Computed values

- GeS<sub>2</sub> in Ibam: r2SCAN+rVV10 average volume per atom 25.7 Å³/atom [experimental value: GeS2 (I-42d): volume = 22.88 Å³/atom (diffraction)]
- Sc<sub>3</sub>SiC in Pm-3m: r2SCAN average volume per atom 17.3 Å³/atom
- Ce<sub>4</sub>ThO<sub>9</sub> in I-4: r2SCAN+U average volume per atom 15.2 Å³/atom
- RhPt3Cu in P21/m: r2SCAN average volume per atom 14.4 Å³/atom
- WMnFeAl in F-43m: r2SCAN average volume per atom 12.3 Å³/atom
- LiAuCl<sub>4</sub> in C2/c: r2SCAN average volume per atom 25.2 Å³/atom
- Zr2WB6 in P6/mmm: r2SCAN average volume per atom 9.7 Å³/atom
- NaV(SO<sub>4</sub>)<sub>2</sub> in R-3: r2SCAN+U average volume per atom 11.9 Å³/atom [experimental value: NaV(SO4)2 (C2/m): volume = 12.30 Å³/atom (293 K, diffraction)]
- Ti<sub>4</sub>ZnGaC<sub>2</sub> in P-6m2: r2SCAN average volume per atom 13.7 Å³/atom
- NaTl<sub>2</sub>AlF<sub>6</sub> in R-3m: r2SCAN average volume per atom 14.9 Å³/atom
- CdPtF<sub>6</sub> in P-31c: r2SCAN average volume per atom 13.7 Å³/atom [experimental value: CdPtF6 (R-3): volume = 13.82 Å³/atom (diffraction)]
- AgCrO<sub>4</sub> in P2<sub>1</sub>/c: r2SCAN+rVV10 average volume per atom 13.2 Å³/atom